At the HSE06 level, PtGe2 (P21/c) shows a calculated band gap of 0.00 eV. In the lab, PtGe2 (Pnnm) shows a band gap of 0 eV (metallic, no gap). At the r2SCAN+SOC level, a neutral Sb vacancy defect (site 1 of 3) in Cu11Sb3 (Pm) (28-atom supercell, Cu-rich conditions) (remark: doubtful: it includes the strain energy of another functional's geometry) shows a formation energy of 1.59 eV. According to r2SCAN0, Ac2SrS2H4 (I4/mmm) has a calculated widest gap near the Fermi level of 3.149 eV and a calculated gap between filled and empty levels of 3.149 eV. According to r2SCAN, Cu2NiCo2(10-11) surface (R-3m) (slab thickness = 6.4 Å) has a work function of 4.50 eV. At the vdW-DF2 level, GaCo8 (I4/mmm) shows a density of states within about 0.4 eV of the Fermi level of 1.027 states/eV per atom, a spin polarisation near the Fermi level of -56.18 % and a largest spin moment on one atom of 1.466 μB. At the r2SCAN level, B2 ZnSc(110) surface (Pm-3m) (slab thickness = 4.7 Å) shows a work function of 3.78 eV. At the EAM (force field) level, Cu2CoZr(100) surface (I4/mmm) (slab thickness = 7.2 Å) shows a surface energy of 2.20 J/m². At the PBEsol level, Ni substituting for Al (site 1 of 2) in D022 NbAl3 (I4/mmm) (1 in 27) shows a substitution energy of 1.06 eV. At the rev-vdW-DF2 level, rock-salt SrS shows a longitudinal speed of sound in a polycrystal of 5.235 km/s, a transverse speed of sound in a polycrystal of 3.130 km/s and an elastic Debye temperature of 341.2 K. According to PBEsol, Zr2N2S (P-3m1) has a volume of 14.2 Å³ per atom. As measured, it has a volume of 14.43 Å³/atom (diffraction). According to r2SCAN, a neutral Fe antisite on the Ti site (site 3 of 3) in FeTi5N6 (C2/m) (36-atom host supercell) (remark: not the ground state) has a mean outward shift of the defect site's first shell of neighbours of 0.055 Å and a largest shift of a host atom of 0.089 Å. At the DD-r2SCANH level, neutral interstitial K in AuK2Sb (Cmcm) (32-atom host supercell) (remark: doubtful) shows a net spin moment of the cell of 1 μB.